{"formula": "Sc3ZrN4", "sg": "Cmmm", "xc": "PBEsol", "calculated band gap [eV]": 0.00}
{"formula": "rhombohedral ScInS₂ (scandium indium sulfide)", "sg": "R3̄m", "case": "-0.5% (0001) biaxial strain", "xc": "HSE06", "calculated band gap [eV]": 0.81}
{"formula": "orthorhombic Fe-Co-Ni-Pt compound Fe₂Co₂NiPt₃", "sg": "Fmmm", "xc": "PBEsol+DMFT", "calculated band gap [eV]": 0.00}
{"formula": "cubic Co-Rh compound Co₃Rh", "sg": "Pm3̄m", "case": "lattice parameters set to Ir₃Rh values", "xc": "PBEsol", "calculated band gap [eV]": 0.00}
{"formula": "tetragonal Sr-Sn compound SrSn₄", "sg": "I4/mmm", "xc": "HSE06", "calculated band gap [eV]": 0.00, "experiment": "SrSn4 (Cmcm): band gap = 0 eV (a metal, no gap)"}
{"formula": "hexagonal ZnMoN₂ (zinc molybdenum nitride)", "sg": "P6₃/mmc", "case": "+1.5% (101̄0) biaxial strain", "xc": "PBEsol", "remark": "doubtful: the gap is so narrow that the bands may be crossed or inverted", "calculated band gap [eV]": 0.12}
{"formula": "rhombohedral ordered Mg₀.₈Zn₀.₂O", "sg": "R3̄m", "xc": "HSE06", "calculated band gap [eV]": 5.30}
{"formula": "BeZn3Te4", "sg": "I-42m", "xc": "DD-r2SCANH+SOC", "calculated band gap [eV]": 2.71}
{"formula": "KAlO2", "sg": "P-3m1", "xc": "mBJ", "calculated band gap [eV]": 6.22}
{"formula": "rhombohedral Mg-Ni-Zn compound Mg₂NiZn₃", "sg": "R3̄m", "xc": "HSE06", "calculated band gap [eV]": 0.00}
{"formula": "tetragonal MgAg₂SnSe₄ (magnesium silver tin selenide)", "sg": "I4̄2m", "case": "+1% (100) biaxial strain", "xc": "HSEsol", "calculated band gap [eV]": 0.95}
{"formula": "hexagonal Fe-Pb compound Fe₃Pb", "sg": "P6₃/mmc", "xc": "HSE06", "calculated band gap [eV]": 0.00}
{"formula": "rhombohedral MgGeN₂", "sg": "R3̄m", "case": "(101̄0)-plane biaxial strain: -3%, cell clamped out of plane", "xc": "HSE06", "calculated band gap [eV]": 4.05, "experiment": "MgGeN2 (Pna21): band gap = 4.28 eV (film, optical transmittance)"}
{"formula": "monoclinic Ru-Al compound Ru₃Al₅", "sg": "P2/m", "xc": "HSE12s+SOC", "calculated band gap [eV]": 0.00}
{"formula": "orthorhombic Mg-Mn-Au-Sn compound MgMn₂Au₂Sn", "sg": "Imm2", "xc": "r2SCAN", "remark": "not the ground state", "calculated band gap [eV]": 0.00}
{"formula": "tetragonal Zr-Pd-Ag compound Zr₄PdAg₃", "sg": "P4/mmm", "xc": "LDA", "calculated band gap [eV]": 0.00}